tetragonal BaPbTi2O6 [P4/mmm, tetragonal] | HSEsol | calculated smallest valence-to-conduction band gap at the same k-point 3.110 eV
orthorhombic SiGeO4 [Cmmm, orthorhombic] | GGA-PBE | static dielectric constant κ 13
monoclinic CoPtSi2 [P21, monoclinic] | DFT-LDA | N(E) within ~0.2 eV of EF 0.394 states/eV per atom
monoclinic NaLiY2Te4 [Cm, monoclinic] | DFT-LDA (remark: doubtful: it includes the strain energy of another functional's geometry) | formation energy from the elements -1.3 eV/atom
stannite Cu2ZnGeSe4, (001) biaxial strain, ε = +2% | DFT-LDA | E(ε) − E(0) 4.059 meV atom⁻¹ | mean in-plane stress σ∥ (positive = tensile) 1.556 GPa
rhombohedral MgZnW2O6 [R3, rhombohedral] | GGA-PBEsol (remark: without LO-TO splitting) | highest Γ-point phonon frequency 707 cm-1
Pt | GGA-PBE | volume 16 A^3/atom [experimental value: volume = 15.08 Å³/atom (diffraction)]
tetragonal Pb2ZrHfO6 [P4mm, tetragonal], constrained to the Pb2ZrTiO6 lattice | GGA-PBE | nearest-neighbor distance averaged over all atoms 2.114 Å | mean radius of the first coordination shell around the hafnium site 1.954 Å
MgZn3Se2Te2 [Pm] | MACE-MPA-0 (machine-learned potential) | formation energy from the elements -0.7 eV/atom
trigonal InAl2Sb2As [P3m1, trigonal] | r2SCAN meta-GGA | D_calc 4.654 g/cm³ | nearest-neighbor distance averaged over all atoms 2.601 Å | lattice parameter a 4.337 Å | cell length c 10.67 Å | ⟨d⟩ from the Sb site to its 4 NNs 2.712 Å
Na2S [P63/mmc] | r2SCAN meta-GGA | C33 34.88 GPa | C44 21.42 GPa
MoIrSi [F-43m] | r2SCAN meta-GGA | N(E) within ~0.2 eV of EF 0.718 states/eV per atom | ⟨vF⟩ 3.925 10⁵ m/s